DFT results

HSE06+MBD-FI (on r2SCAN+rVV10's structures, with its gain from restacking) run on ordered BiTe0.5S2.5 [#63], scheme: MBD-FI, parts: layers finished: HSE06+MBD-FI exfoliation energy = 20.0 meV Å⁻²
r2SCAN+rVV10 run on BaCu [P63/mmc] finished: compression modulus = 18 GPa
r2SCAN run on As2Ca2Mn2O [#12] finished: highest magnetic moment on any atom = 3.46 μ_B, saturation magnetization = 0.00 T, energy of the lowest non-ferromagnetic order relative to the ferromagnetic state = -394 meV per magnetic atom
r2SCAN run on AlGd3O(001) surface [#127] (remark: on the Gd2O side of (001), next to Gd) finished: transition-state energy ETS for dissociative adsorption of H2 (r²SCAN) = -0.05 eV, r2SCAN energy of H2 fragments coadsorbed on neighboring sites = -1.05 eV
r2SCAN run on klockmannite CuSe [#194] finished: magnetic moment per atom = 0.00 μB per atom
r2SCAN run on AlNi6Ta [#194], S interstitial finished: single-atom sulfur binding energy in the host = -2.82 eV, ΔV on adding one S atom = 18.7 Å3, net spin moment change of the simulation cell after inserting one sulfur atom = 0.00 μ_B
r2SCAN+rVV10 run on Bi16Ge16TcTe47 [#1] finished: shear modulus μ = 12 GPa, Young's modulus (Y) = 31 GPa
PBEsol run on Si4Ti5 [#92] finished: shear modulus μ = 102 GPa, Young's modulus (Y) = 251 GPa [expt.: Young's modulus 241 GPa (polycrystal, nanoindentation at 50 mN)]
r2SCAN+rVV10 run on AlI6Sb(20-1) surface [#12] finished: ionisation energy = 6.44 eV
r2SCAN run on ScY3 [#194] finished: crystal density = 4.12 g/cc, decomposition energy ΔEd (compound minus competing phases) = 23 meV atom⁻¹, atomisation energy per atom = 4.07 eV atom⁻¹, DOS(EF) = 0.86 per eV per atom
r2SCAN run on Er6Cu16Al7 [Fm-3m], (111) surface finished: surface energy γ = 1.61 J m-2
r2SCAN+rVV10 run on beta-BMo finished: magnetic moment per atom = 0.00 μB per atom
r2SCAN, without spin-orbit coupling, over all directions run on kesterite-type Ag2GeS4Zn finished: conduction-band effective mass = 0.20 m₀
evGW0 run on Ag2HgS3SeSi [#8] finished: calculated E_gap = 1.57 eV
HSE06 run on As2Li4O7 [#2] finished: calculated E_gap = 6.05 eV
r2SCAN run on Hf6NP2 [#12] finished: magnetic moment per atom = 0.00 μB per atom
r2SCAN+D4 run on 2H-Se2W finished: shear modulus μ = 36 GPa, Young's modulus (Y) = 87 GPa [expt.: Se2W (P63/mmc): Young's modulus 258.6 GPa (monolayer)]
r2SCAN+U ΔSCF, scaled to measurement run on CaH4Rb2 [#139] finished: estimated lowest 4f→5d absorption energy of Ce³⁺ = 2.19 eV
the study of adsorption in the RPA (on RPBE's orbitals and structures) run on GaIr2Sm2(112) surface [#71] finished: energy of on-top CO relative to the most favourable alternative site in the random-phase approximation = 0.20 eV
r2SCAN+rVV10 run on BaPd2Zn3 [P6/mmm], neutral Ba vacancy, Ba-rich finished: energy of formation = 2.49 eV
PBEsol run on MoPt3Si4(118) surface [#62] finished: E_vac − EF = 4.93 eV
r2SCAN run on N8Sc7Zr [#215], nonmagnetic calculation finished: crystal density = 4.70 g/cc, atomisation energy per atom = 6.69 eV atom⁻¹, DOS(EF) = 0.103 per eV per atom
r2SCAN run on Ca8N5 [#148], nonmagnetic calculation finished: crystal density = 2.59 g/cc, atomisation energy per atom = 4.02 eV atom⁻¹, DOS(EF) = 0.186 per eV per atom
HSE06 run on Mg3PdAl4(HPO4)4(PO4)4·8H2O [#1] finished: calculated E_gap = 3.72 eV